Ba3Zr2SnO9 [P4/mmm, No. 123] was studied in r²SCAN, where its calculated band gap equals 2.93 eV.
CdZn2S3 [P3m1, No. 156] (+3% [11-20] uniaxial strain, lateral dimensions fixed) was studied in HSE06@PBE, where its calculated band gap equals 2.27 eV.
Within GW (G0W0 from PBE), WMoSe4 [P-6m2] (remark: doubtful) is found to have a calculated smallest direct gap of 2.508 eV. Measurements on WMoSe4 (alloy, P63/mmc) find a smallest direct gap of 1.6 eV (80 K, reflectance).
SrCdS2O8 [Amm2, No. 38] was studied in SevenNet-l3i5 (machine-learned potential), where its volume equals 14.0 Å³/atom.
Au2ClI [Amm2, No. 38] was studied in PBEsol+D3(BJ) (remark: doubtful: it includes the strain energy of another functional's geometry), where its formation energy equals -0.11 eV/atom.
MoNi [R-3m, No. 166] was studied in PET-OMat-S (machine-learned potential), where its elastic constant C11 equals 248.2 GPa, its elastic constant C12 equals 232.5 GPa, its elastic constant C13 equals 117.9 GPa, its elastic constant C33 equals 363.0 GPa and its elastic constant C44 equals 68.50 GPa.
A 2D form of tungsten disulphide (WS2) (in-plane strain: +1%, biaxial) was studied in WC, where its electron affinity equals 4.00 eV.
Within MACE-MPA-0 (machine-learned potential), barium titanium trisulfide (BaTiS3) [R3m, No. 160] (remark: without LO-TO splitting) is found to have a highest zone-center phonon of 344 cm-1. Measurements on BaTiS3 (hexagonal room-temperature phase, P63cm) find a highest zone-centre phonon of 385 cm⁻¹ (300 K, polarized Raman).
Within rev-vdW-DF2, CdI2 [R-3m] (at 3 GPa) is found to have a calculated smallest direct gap of 1.704 eV. In the lab, CdI2 (P63mc) shows a smallest direct gap of 3.8 eV (at an unstated temperature, by optical reflectivity, on a single crystal).
Within GGA-PBEsol, PdFe2 [P63/mmc, No. 194] is found to have a magnetic moment of 1.96 μB/atom.
MoSiC2 [P3m1] (+1.6% biaxial strain in the (10-10) plane) was studied in PET-OMat-S (machine-learned potential), where its volume equals 11.7 Å³/atom.
HfTiN2 [C2] was studied in PET-MAD-S 1.6 (machine-learned potential), where its lowest optical phonon at the zone centre (negative if imaginary) equals 117.4 cm⁻¹.
Zn3S2Se [Imm2, No. 44] was studied in PET-OMat-S (machine-learned potential), where its volume equals 21.3 Å³/atom.
Within GGA-PBE, Hf3ZrN4 [Cmmm, No. 65] (under uniaxial strain of +1.5% in the [001] direction) is found to have a calculated band gap of 0.00 eV.
Within GGA-PBE, Al6N5P [Cm, No. 8] ((001)-plane biaxial strain: -3%, cell clamped out of plane) (remark: doubtful) is found to have a hole mass (harmonic mean over directions) of 0.369 m_e.
Within r2SCAN+D3(BJ), Al4Se3S [P3m1] is found to have a calculated smallest direct gap of 2.714 eV.
Within GGA-PBE, Hf3ZrN2 [Imma, No. 74] is found to have a density of 11.52 g/cm³, a mean distance to the nearest neighbour of 2.242 Å, a lattice constant a of 6.547 Å, a lattice constant b of 7.567 Å and a lattice constant c of 7.621 Å.
Within GFN1-xTB (tight binding), Sn2Si3Ge5 [Imm2, No. 44] (under uniaxial strain of +1.5% in the [010] direction) is found to have an energy relative to the unstrained cell of 1.524 meV/atom and a uniaxial stress, positive in tension of 1.303 GPa.
Within SevenNet-0 (machine-learned potential), Ba2BiSbO6 [R-3, No. 148] is found to have an energy relative to the Fm-3m structure of -8.38 meV/atom.
WMo2Si6 [C222, No. 21] was studied in rSCAN, where its formation energy equals -0.37 eV/atom.
TaNbV2O10 [Pm, No. 6] (biaxial ε∥ = +2.4%, (100) plane) was studied in HSE, where its calculated smallest direct gap equals 3.185 eV.
Within SevenNet-l3i5 (machine-learned potential), HfNbCSi [R3m, No. 160] is found to have a volume of 14.9 Å³/atom.
PbZnSeTe [R3m, No. 160] was studied in AM05, where its calculated band gap equals 0.00 eV.
NiCu3Al4 [P4/mmm, No. 123] was studied in GGA-PBEsol, where its volume equals 12.6 Å³/atom.